DFT results

1. triclinic Ba₃FeGe₅O₁₄ (#1): PBE+U maximum local spin moment 3.750 μB
2. cubic perovskite lead titanate: PBE (remark: without LO-TO splitting) highest optical phonon frequency at Γ 464 1/cm [experiment: PbTiO3 (tetragonal perovskite, P4mm): highest zone-centre phonon 626.8 cm⁻¹ (ceramic, 300 K, unpolarised Raman)]
3. Hf2ZrS6, sheet, +2% biaxial strain in its plane: SCAN computed VBM–CBM gap 1.71 eV
4. L10 IrV (#123): PBE cell volume per atom 13.9 Å^3/atom [experiment: volume 14.00 Å³/atom (diffraction)]
5. tetragonal LaSi₂NbO₈ (#119): PBE computed VBM–CBM gap 2.34 eV
6. LiTi₂O₄ spinel, (001) biaxial strain, ε = +0.75%: PBEsol computed VBM–CBM gap 0.00 eV
7. CdZnF₄, free-standing 2D crystal: PBE+U computed E_g (direct) 4.383 eV
8. trigonal BAlAs₂ (#156): PET-OMat-S (machine-learned potential) cell volume per atom 18.7 Å^3/atom